First-principles data

* Hf₅MnZn₄ in No. 123: r2SCAN meta-GGA resistivity rise at 300 K 0.36 % per K, resistivity at 77 K 5.5 μΩ cm, resistivity of 8nm wire along best of three axes at 300 K 49 μΩ cm, current weighted mean free path at 300 K 9.8 nm, Drude lifetime at 300 K 23 fs, electronic thermal conductivity by Wiedemann Franz at 300 K 23 W/(m K)
* ordered Ba₀.₂₅Sr₀.₇₅TiO₃ in No. 107, holes: r2SCAN + SOC Seebeck coefficient at 600 K (doping 1e+18 per cm³) 755 μV/K, Seebeck coefficient at 600 K (doping 1e+19 per cm³) 557 μV/K, Seebeck coefficient at 600 K (doping 1e+20 per cm³) 362 μV/K, Seebeck coefficient at 600 K (doping 1e+21 per cm³) 186 μV/K
* orthorhombic Ag₂CrO₄: r2SCAN meta-GGA (remark: without LO-TO splitting) highest zone-center phonon frequency 888 cm-1
* Ag₂GeMgSe₄ in No. 82: r2SCAN+rVV10 highest phonon frequency 306 cm-1, highest longitudinal phonon frequency at gamma 306 cm-1, mean phonon frequency 147 cm-1, Debye temperature of the mean phonon frequency 282 K, widest phonon gap 59 cm-1, zero point energy 27.3 meV/atom
* 4H-S₂Sn, temperature: 300 K: r2SCAN+rVV10 lattice thermal conductivity (a) 16 W/(m K), lattice thermal conductivity (b) 16 W/(m K), lattice thermal conductivity (c) 1.9 W/(m K); vs observed: S2Sn (P-3m1): thermal conductivity = 3.45 W/(m K) (nanostructure, 16 nm, in the basal plane, 295 K, microfabricated thermoelectric measurement platform)
* AgAlP2Se6 in C2: r2SCAN + SOC undoped Seebeck coefficient (best conducting, 900 K) -427 μV/K, undoped Seebeck coefficient (second, 900 K) -553 μV/K, undoped Seebeck coefficient (third, 900 K) -270 μV/K
* AlBaGeH in No. 156, temperature: 300 K: r2SCAN meta-GGA frequency below which heat is carried in 100 nm grains (50%) 72 cm-1, frequency below which heat is carried in 100 nm grains (90%) 135 cm-1
* Al₂Ge₂O₈Sr in No. 147: r2SCAN meta-GGA rms displacement at 298 K (Sr, c) 0.087 Å, rms displacement at 298 K (Sr, perpendicular to c) 0.098 Å, rms displacement at 298 K (Al, c) 0.081 Å, rms displacement at 298 K (Al, perpendicular to c) 0.077 Å, rms displacement at 298 K (Ge, c) 0.079 Å, rms displacement at 298 K (Ge, perpendicular to c) 0.074 Å
* LaRhSi in No. 198: r2SCAN meta-GGA vibrational free energy (50 K) 31 meV/atom, vibrational free energy (100 K) 26 meV/atom, vibrational free energy (200 K) 4 meV/atom, vibrational free energy (298 K) -29 meV/atom, vibrational free energy (600 K) -171 meV/atom, vibrational free energy (1000 K) -419 meV/atom
* Ba₂Bi₂Ca in No. 36: r2SCAN and r2SCAN+rVV10 electronic permittivity 8.47, ionic permittivity 6.46, refractive index 2.91, birefringence 0.065, reflectance below the gap 0.239, electronic polarisability 36.9 Å³ per formula unit
* I₃O₉Sc in No. 148, electrons: HSE06 + SOC Seebeck coefficient at 600 K (doping 1e+18 per cm³) -736 μV/K, Seebeck coefficient at 600 K (doping 1e+19 per cm³) -537 μV/K, Seebeck coefficient at 600 K (doping 1e+20 per cm³) -341 μV/K, Seebeck coefficient at 600 K (doping 1e+21 per cm³) -153 μV/K
* AsSSe in No. 12, holes: r2SCAN + SOC (remark: The undoped crystal's own electrons and holes change the coefficient by 10 μV/K or more up to 10¹⁹ per cm³ at 600 K and up to 10²⁰ at 900 K, and the second set's often at heavier doping and lower temperature too. Those values, of which some even have their sign reversed, hang on the gap, and on giving electrons and holes the same relaxation time. r2SCAN usually makes a gap too narrow. HSE06 gives these bands a gap of 0.69 eV) Seebeck coefficient at 300 K (doping 1e+18 per cm³) 613 μV/K, Seebeck coefficient at 300 K (doping 1e+19 per cm³) 420 μV/K, Seebeck coefficient at 300 K (doping 1e+20 per cm³) 233 μV/K, Seebeck coefficient at 300 K (doping 1e+21 per cm³) 89 μV/K
* CdCu₂S₂Se₂Si in No. 5: r2SCAN meta-GGA powder d 12.8 pm/V, largest d with pump and harmonic polarised alike 21.1 pm/V, Miller ratio 0.046 pm/V
* S₆Sc₃Y in No. 11, temperature: 600 K: r2SCAN meta-GGA frequency below which heat is carried (50%) 68 cm-1, frequency below which heat is carried (90%) 198 cm-1
* La2Ag2O2TeSe in P4mm: r2SCAN meta-GGA rms displacement along one axis at 0 K (Ag) 0.050 Å, rms displacement along one axis at 0 K (La) 0.034 Å, rms displacement along one axis at 0 K (O) 0.058 Å, rms displacement along one axis at 0 K (Te) 0.039 Å, rms displacement along one axis at 0 K (Se) 0.045 Å
* cubic CsSnCl3 in Pm-3m, electrons: r2SCAN + SOC (remark: The undoped crystal's own electrons and holes change the coefficient by 10 μV/K or more up to 10¹⁸ per cm³ at 900 K, and the second set's often at heavier doping and lower temperature too. Those values hang on the gap, and on giving electrons and holes the same relaxation time. r2SCAN usually makes a gap too narrow. HSE06 gives these bands a gap of 0.81 eV) highest power factor over relaxation time (with a coefficient of at least 100 microvolt per K, 300 K) 1.5 ×10¹⁰ W/(m K² s), highest power factor over relaxation time (with a coefficient of at least 100 microvolt per K, 600 K) 8.2 ×10¹⁰ W/(m K² s)
* IrLiO₆Sr₃ in No. 15: r2SCAN and HSE06 static dielectric constant 14
* O₈SnV₃ in No. 1, temperature: 300 K: r2SCAN+U frequency below which heat is carried in 100 nm grains (50%) 104 cm-1, frequency below which heat is carried in 100 nm grains (90%) 285 cm-1
* CdSiAsP in Cc: r2SCAN meta-GGA (remark: signs depend on the cell's orientation) electrons' part of the Pockels coefficient (r13) 3.47 pm/V, electrons' part of the Pockels coefficient (r23) -3.46 pm/V, electrons' part of the Pockels coefficient (r51) 3.56 pm/V, electrons' part of the Pockels coefficient (r42) -3.55 pm/V, electrons' part of the Pockels coefficient (r11) -0.20 pm/V, electrons' part of the Pockels coefficient (r31) 0.22 pm/V
* As₂BaSi in No. 122: r2SCAN+rVV10 vibrational free energy (50 K) 32 meV/atom, vibrational free energy (100 K) 27 meV/atom, vibrational free energy (200 K) 5 meV/atom, vibrational free energy (298 K) -28 meV/atom, vibrational free energy (600 K) -169 meV/atom, vibrational free energy (1000 K) -415 meV/atom
* ζ-Mn2N in Pbcn: r2SCAN meta-GGA rms displacement along one axis at 298 K (Mn) 0.073 Å, rms displacement along one axis at 298 K (N) 0.074 Å
* B₆BaF₂O₂₄Si₃Y₆ in No. 156, holes: r2SCAN + SOC (remark: The holes are so heavy that they may hop rather than move in bands, which the calculation assumes) Seebeck coefficient at 300 K (doping 1e+18 per cm³) 824 μV/K, Seebeck coefficient at 300 K (doping 1e+19 per cm³) 626 μV/K, Seebeck coefficient at 300 K (doping 1e+20 per cm³) 427 μV/K, Seebeck coefficient at 300 K (doping 1e+21 per cm³) 226 μV/K
* CsO₂ in No. 12: r2SCAN meta-GGA (remark: has imaginary modes; may be too low, without LO-TO splitting) highest phonon frequency 1211 cm-1
* beta-CdO₄U, temperature: 300 K: r2SCAN meta-GGA frequency below which heat is carried in 100 nm grains (50%) 72 cm-1, frequency below which heat is carried in 100 nm grains (90%) 330 cm-1